First-principles data

Crystal & Symmetry & System & Theory & Volume per atom [Å^3/atom] & lab value \\
\hline
rhombohedral SnGeSi6 & R3 & - & PBEsol & 19.7 & - \\
tetragonal indium aluminum nitride In2Al3N5 & I-4m2 & - & PET-OMat-S+D3(BJ) (machine-learned potential) & 12.3 & - \\
hexagonal Y-Rh-Al compound YRh3Al2 & P6/mmm & - & r2SCAN & 16.7 & - \\
hexagonal Ba-Rh-Mg compound BaRh2Mg3 & P6/mmm & - & r2SCAN+SOC & 22.1 & - \\
monoclinic Cu3PSSe3 & Cm & - & r2SCAN+D4+SOC & 19.3 & - \\
cubic GaAs & - & +2.4% uniaxial strain parallel to [111] & PBEsol & 23.0 & unstrained GaAs (F-43m): volume 22.59 Å³/atom (diffraction) \\
cubic Rh-Pt compound RhPt & Pm-3m & - & optB88-vdW & 15.3 & - \\
SnGe & F-43m & - & r2SCAN & 28.8 & - \\
brownmillerite Sr2In2O5 & Ima2 & -1.6% uniaxial strain along [100] & SG4 & 15.5 & unstrained Sr2In2O5 (Ima2): volume 15.46 Å³/atom (diffraction) \\
orthorhombic Cu2HgGeS2Te2 & Fmm2 & (010) biaxial strain, ε = -1.6% & PBEsol & 23.1 & - \\
ZrMoS4 & Pm & +1.5% biaxial strain in the (001) plane & HSE06+D3(BJ) & 18.9 & - \\
tetragonal W-Mo compound W3Mo & P4/mmm & - & PET-OMAD-S (machine-learned potential) & 15.6 & - \\
rhombohedral Ba2SrCaBi2Br2 & R3m & - & r2SCAN+D4 & 40.7 & - \\
AgGa2AsTe2 & I-4m2 & - & WC & 27.8 & - \\
tetragonal LaBi2O4I & P4/mmm & - & r2SCANh & 19.5 & volume 19.32 Å³/atom (diffraction) \\
tetragonal Ga4BAs5 & I-4m2 & - & LDA & 20.3 & - \\